Ge2SSe (Pmn21), Cl substituting for S, 12.5% Cl by LDA → theoretical widest band gap in the vicinity of the Fermi level 0.557 eV, theoretical energy of the lowest unoccupied state relative to the highest occupied state 0.000 eV [observed: undoped Ge2SSe (alloy, Pnma): band gap 1.38 eV (polarised absorption and photoreflectance)]
MgZnSSe (P3m1), (11-20) surface, 8.1 Å film by HSE06@PBE → valence band maximum below the vacuum level 6.80 eV
HfZr2S6 (P-3m1, trigonal) by SCAN → theoretical band gap 0.21 eV
TiO2(B) (C2/m) by MACE-MPA-0 (machine-learned potential) → formation enthalpy -3.21 eV atom⁻¹ [observed: TiO2 (tetragonal (γ)): formation enthalpy -3.26 eV/atom (298 K)]
ScTaB2 (Pmn21, orthorhombic) by revPBE → density of electronic states g(E) within roughly 0.2 eV on either side of the Fermi level 0.502 states/eV per atom
Fe7Co (Im-3m) by PBE → theoretical band gap 0.00 eV
Al2InGaTe3Se (Immm, orthorhombic), (010) slab, 14.6 Å film by r²SCAN → surface energy per unit area 0.28 J/m^2
WMoSeTe3 (P3m1, trigonal), neutral vacancy on the Te sublattice (V_Te) (site 2 of 3), 24-atom cell by rev-vdW-DF2 → average outward movement of the atoms coordinating the defect site -0.088 angstrom, maximum host-atom displacement Δr_max 0.113 angstrom
KRb2Au3Sb2 (R-3m, rhombohedral), substitutional Ba on the K site (Ba_K), 1 in 4 by PBEsol (remark: doubtful) → energy of substitution -0.31 eV
rutile-type CrO2, (001) slab, 7.3 Å film by PBE → mean NN distance 1.783 angstrom, distance between the top and bottom atomic planes of the slab 6.524 angstrom, minimum interatomic distance 1.680 angstrom
PbSnO2 (P4mm, tetragonal), 2D sheet, 2 layers by HSE06@PBE (remark: doubtful) → electron affinity χ 1.61 eV
H2NiO2 (P-3m1), sheet, 4 layers by r²SCAN+rVV10 → valence band maximum below the vacuum level 2.83 eV